First-principles data

When Ag2IrO4 in P2/m, No. 10 is calculated with r2SCAN, the heat of formation is -0.46 eV per atom.
When Co3Ta4Se12 in P-1, No. 2 is calculated with r2SCAN+rVV10, the D_calc is 7.64 g/cc, the decomposition energy ΔEd (compound minus competing phases) is -8 meV atom⁻¹ and the energy of cohesion is 4.99 eV per atom.
We ran r2SCAN on ZrOsP in Pnma, No. 62 and found that its D_calc is 11.25 g/cc, its decomposition energy ΔEd (compound minus competing phases) is 11 meV atom⁻¹, its energy of cohesion is 6.76 eV per atom and its electronic DOS g(EF) is 0.53 per eV per atom.
When the (101) surface of Cu2ZnSnS4 in I-4 is calculated with r2SCAN (remark: may be polar), the surface formation energy is 0.56 J/m2.
We ran r2SCAN+rVV10 on TlGaF6 in R-3, No. 148 and found that its heat of formation is -2.48 eV per atom.
When the (001) surface of Ti2RhAl in I4/mmm is calculated with r2SCAN, the surface formation energy is 2.19 J/m2.
We ran r2SCANh on KCu2VSe4 in Ama2, No. 40 and found that its total magnetic moment per atom is 0.00 μ_B/atom.
We ran r2SCAN on the (112) surface of Ca2Pd2Ag in Immm and found that its surface formation energy is 0.86 J/m2.
When PaAl4 in Imma, No. 74 is calculated with r2SCAN, the D_calc is 5.97 g/cc, the decomposition energy ΔEd (compound minus competing phases) is -1 meV atom⁻¹, the energy of cohesion is 4.37 eV per atom and the electronic DOS g(EF) is 0.93 per eV per atom.
When the (210) facet of BaAu2Bi4 in P4_2/mnm, No. 136 is calculated with r2SCAN+rVV10, the surface formation energy is 0.55 J/m2.
We ran r2SCAN on the (101) surface of GdIn in P4/mmm and found that its work function is 3.63 eV.
When the (101) facet of potassium ruthenate(VI) in Pnma, No. 62 is calculated with r2SCAN (remark: perhaps lowered by a distortion), the surface formation energy is 0.33 J/m2.
When ZnTa2O6 in Pbcn is calculated with r2SCAN, the V/N is 11.4 Å³/atom. As measured, it has a volume of 11.32 Å³/atom (diffraction).
When Mg4Nb2O9 in P-3c1 is calculated with the study of doping limits (r2SCAN, against HSE06's band edges), the n-type pinning energy below the CBM is 0.31 eV and the minimum of the electron and hole doping limits is 0.31 eV.
We ran r2SCAN on the (-111) facet of Sr6Nb2O11 in P1, No. 1 (remark: perhaps lowered by a distortion) and found that its surface formation energy is 1.04 J/m2.
We ran r2SCAN on BiScS3 in R3c, No. 161 and found that its K0 is 63 GPa.
When GeSb4Se7 in P-3m1, No. 164 is calculated with r2SCAN+D4, the total magnetic moment per atom is 0.00 μ_B/atom.
When RbGdO2 in R-3m is calculated with r2SCAN, the heat of formation is -2.87 eV per atom.
We ran HSE06 on Al2VO5 in Cmcm, No. 63 and found that its theoretical electronic band gap is 2.24 eV.
When γ-tellurium(IV) oxide is calculated with HSE06, the heat of formation is -0.94 eV per atom. Experimentally, TeO2 (P43212) has a formation enthalpy of -322.7 kJ/mol, or -1.115 eV/atom (298.15 K).
When N3SeS4Cl5 in P2_1/c, No. 14 is calculated with r2SCAN+rVV10, the heat of formation is -0.03 eV per atom.
We ran HSE06 with spin-orbit coupling where it matters, at 300 K on T2-MgAl2C2 in P-3m1 and found that its n-type DOS effective mass md* at the HSE06 level is 1.24 m_e.
We ran r2SCAN on Sr2Mg2Ga15 in R-3m, No. 166 and found that its D_calc is 5.63 g/cc, its decomposition energy ΔEd (compound minus competing phases) is 126 meV atom⁻¹, its energy of cohesion is 2.79 eV per atom and its electronic DOS g(EF) is 0.30 per eV per atom.
We ran r2SCAN on the (100) facet of vanadyl selenite in P2_1/c, No. 14 and found that its IP is 5.88 eV.
When SmNiSb2 in P4/nmm, No. 129 is calculated with r2SCAN+rVV10, the D_calc is 8.31 g/cc, the decomposition energy ΔEd (compound minus competing phases) is 39 meV atom⁻¹ and the electronic DOS g(EF) is 0.57 per eV per atom.
We ran HSE06 on Zn3BeTe4 in P-43m, No. 215 and found that its theoretical smallest direct gap is 2.73 eV and its theoretical energy gap including spin-orbit interaction is 2.42 eV.
We ran band alignment in G0W0 (on r2SCAN's bands) on the (101) facet of KBaPSe4 in Pnma, No. 62 and found that its G0W0 ionization potential of the most stable surface is 5.84 eV and its depth of the G0W0 quasiparticle conduction band edge below the vacuum level is 2.95 eV.
When Lu4BiP3 in I4/mmm, No. 139 is calculated with r2SCAN+rVV10, the heat of formation is -1.47 eV per atom.
We ran RPA, on RPBE's structures on the (001) facet of tantalum monophosphide in I4_1md, No. 109 (sites: 2) and found that its RPA adsorption energy of CO is -2.46 eV.
When ScCrGe2 in Pbam, No. 55 is calculated with r2SCAN+rVV10, the heat of formation is -0.54 eV per atom.
We ran r2SCAN on the (101) facet of ErIrP in I4_1md, No. 109 and found that its surface formation energy is 1.57 J/m2.
When interstitial Co in SrMg2O3 in Immm is calculated with the study of a defect (r2SCAN, against HSE06's band edges), the formation energy of the defect with the Fermi level at mid-gap, under growth conditions that favour it is 3.24 eV and the interstitial incorporation energy of cobalt from its elemental phase, with the Fermi level at the centre of the band gap is 3.24 eV.